{"compound": "hexagonal AlN", "space_group": "P-6m2", "method": "WC", "V/N [Å³/atom]": 9, "measured": "AlN (P63mc): volume = 10.43 Å³/atom (diffraction)"}
{"compound": "GaAlP2", "space_group": "R3m", "method": "DFT-LDA", "formation energy from the elements [eV/atom]": -0.5}
{"compound": "hexagonal CoNiSn2", "space_group": "P6/mmm", "method": "DFT (PBEsol)", "calculated Eg [eV]": 0.0}
{"compound": "monoclinic Ag4Ni", "space_group": "C2/m", "method": "SevenNet-0 (machine-learned potential)", "C44 [GPa]": 24.29, "maximum zone-centre vibrational frequency of the computational cell [cm^-1]": 189.4, "ν_VRH": 0.424, "longitudinal wave velocity of the polycrystalline aggregate [km/s]": 3.433, "transverse wave speed cT in a polycrystalline solid [km/s]": 1.246, "θD from elastic constants [K]": 165.3}
{"compound": "orthorhombic As2LaLiV", "space_group": "Pmmm", "system": "ferromagnetically ordered", "method": "DFT (PBEsol)", "V/N [Å³/atom]": 19}
{"compound": "TiCl2", "space_group": "Fm-3m", "method": "SevenNet-l3i5 (machine-learned potential)", "formation energy from the elements [eV/atom]": -1.1, "measured": "TiCl2 (P-3m1): formation enthalpy = -122.4 kcal/mol, or -1.769 eV/atom (298 K, disproportionation equilibrium)"}
{"compound": "Au", "space_group": "Fm-3m", "method": "DFT (PBEsol)", "unit cell dimension a [Å]": 4.082, "ρ [g cm⁻³]": 19.24, "mean nearest-neighbour distance [Å]": 2.886, "shortest bond length from Au to its first coordination sphere [Å]": 2.886, "longest Au–neighbour distance in the first coordination sphere [Å]": 2.886, "measured": "a = 4.078 Å (fcc, 298 K), density = 19.3 g/cm³ (fc cubic, 293 K)"}
{"compound": "rhombohedral MgO2Zn", "space_group": "R-3m", "system": "ε_[0001] = -1%, uniaxial", "method": "DFT (PBEsol)", "average transverse strain [%]": 0.242}
{"compound": "rhombohedral S2Ta", "space_group": "R-3m", "system": "(0001) biaxial strain, ε∥ = -1.5%, ε⊥ = 0", "method": "vdW-DF-C09", "electronic DOS in a window of about ±0.2 eV centered on the Fermi energy [states/eV per atom]": 0.447, "E_strained − E_unstrained [meV per atom]": 5.625, "average in-plane normal stress (+ tensile, − compressive) [GPa]": -3.462}
{"compound": "hexagonal IK", "space_group": "P63/mmc", "system": "pressure: 3 GPa", "method": "DFT (PBE)", "lowest ω_opt(Γ) (< 0 if imaginary) [cm^-1]": 63.10, "mean electronic dielectric constant ε∞": 3.093, "measured": "IK (Fm-3m) at ambient pressure: electronic permittivity = 2.62 (square of refractive index)"}
{"compound": "rhombohedral GeMg2O6Sn", "space_group": "R3", "method": "DFT-LDA", "remark": "doubtful: it includes the strain energy of another functional's geometry", "formation energy from the elements [eV/atom]": -2.4}
{"compound": "trigonal AgCl2Rb", "space_group": "P-3m1", "method": "SevenNet-l3i5 (machine-learned potential)", "remark": "without LO-TO splitting", "highest optical phonon frequency at Γ [cm^-1]": 172}
{"compound": "θ-Al2O3", "system": "biaxially strained by -2% in the (001) plane", "method": "DFT (PBEsol)", "longest O–neighbour distance in the first coordination sphere [Å]": 1.966, "εzz (z normal to the (001) plane) [%]": 1.263}
{"compound": "trigonal Al3AsP2", "space_group": "P3m1", "method": "PBEsol+D3(BJ)", "C13 [GPa]": 47.90, "C33 [GPa]": 162.4, "C44 [GPa]": 38.00, "ν_VRH": 0.284, "hardness (Vickers, empirical estimate) [GPa]": 6.546, "longitudinal wave velocity of the polycrystalline aggregate [km/s]": 7.046}
{"compound": "trigonal HfSSe", "space_group": "P3m1", "method": "PBE+D3(BJ)", "bulk modulus B0 [GPa]": 38}
{"compound": "monoclinic PbSi5Sn2", "space_group": "Pm", "method": "optB86b-vdW", "remark": "doubtful: it includes the strain energy of another functional's geometry", "formation energy from the elements [eV/atom]": 0.2}
{"compound": "cubic BaNbO6PbZr", "space_group": "F-43m", "method": "r2SCAN meta-GGA", "remark": "doubtful: it includes the strain energy of another functional's geometry", "formation energy from the elements [eV/atom]": -2.9}
{"compound": "W3AlC2", "space_group": "P63/mmc", "system": "-2.4% uniaxial strain along [0001]", "method": "r2SCAN meta-GGA", "electronic DOS in a window of about ±0.4 eV centered on the Fermi energy [states/eV per atom]": 0.640}
{"compound": "LiZnC12", "space_group": "P6/mmm", "method": "PET-MAD-S 1.6 (machine-learned potential)", "remark": "without LO-TO splitting", "highest optical phonon frequency at Γ [cm^-1]": 1223}
{"compound": "orthorhombic MnNi", "space_group": "Amm2", "system": "uniaxially strained by +3% along [010], zero transverse strain", "method": "DFT-LDA", "remark": "doubtful: the average over energy may be far from the value at the Fermi level itself, and can even change the other way", "electronic DOS in a window of about ±0.4 eV centered on the Fermi energy [states/eV per atom]": 1.153}
{"compound": "orthorhombic As6Ga8PSb", "space_group": "Pmm2", "system": "biaxially strained by +2% in the (001) plane", "method": "DFT (PBEsol)", "E_strained − E_unstrained [meV per atom]": 5.926, "average in-plane normal stress (+ tensile, − compressive) [GPa]": 2.091}
{"compound": "monoclinic MoO12W3", "space_group": "Cm", "system": "ε_[100] = +1.2%, uniaxial", "method": "DFT (PBEsol)", "E_strained − E_unstrained [meV per atom]": 0.943, "σ (uniaxial, tension positive) [GPa]": 1.823}
{"compound": "tetragonal O6Sr2TiZr", "space_group": "I4/m", "method": "MACE-MPA-0+D3(BJ) (machine-learned potential)", "formation energy from the elements [eV/atom]": -3.4}
{"compound": "rhombohedral MoTi", "space_group": "R-3m", "system": "pressure: 6 GPa", "method": "DFT (PBEsol)", "electronic DOS in a window of about ±0.2 eV centered on the Fermi energy [states/eV per atom]": 1.223, "mean carrier speed at the Fermi energy [10⁵ m/s]": 4.378}
{"compound": "antiperovskite Mn3GaC", "space_group": "Pm-3m", "method": "DFT (PBE)", "electronic DOS in a window of about ±0.2 eV centered on the Fermi energy [states/eV per atom]": 0.761, "spin polarization ratio near the Fermi energy [%]": -40.02, "max. atomic spin moment ms [μB]": 1.218, "measured": "ordered moment = 1.8 μB (for Mn, in the antiferromagnetic state, by neutron diffraction)"}
{"compound": "orthorhombic GeO4Sn", "space_group": "Cmmm", "method": "SevenNet-0 (machine-learned potential)", "V/N [Å³/atom]": 11}
{"compound": "trigonal Ag2AlPd", "space_group": "P3m1", "system": "pressure: 2.5 GPa", "method": "MACE-MPA-0 (machine-learned potential)", "V/N [Å³/atom]": 16}
{"compound": "BaHfSi3O9", "space_group": "P-6c2", "method": "r2SCAN meta-GGA", "formation energy from the elements [eV/atom]": -3.4}
{"compound": "cubic Cl6S", "space_group": "Im-3m", "method": "r2SCAN+rVV10", "electronic DOS in a window of about ±0.2 eV centered on the Fermi energy [states/eV per atom]": 0.777}
{"compound": "Tl2CdTiTe4", "space_group": "I-42m", "method": "DFT (PBE)", "V/N [Å³/atom]": 34}
{"compound": "trigonal Bi2Cu2InPd2Sn", "space_group": "P3m1", "system": "+2.25% [1-100]/[0001] shear strain", "method": "r2SCAN meta-GGA", "mean nearest-neighbour distance [Å]": 2.677, "shortest bond length from Bi to its first coordination sphere [Å]": 2.737, "longest Bi–neighbour distance in the first coordination sphere [Å]": 2.853}
{"compound": "Cu3Au-type MnZn3", "system": "lattice fixed to that of TiZn3", "method": "DFT (PBEsol)", "magnetic moment per atom [Bohr magnetons per atom]": 0.7}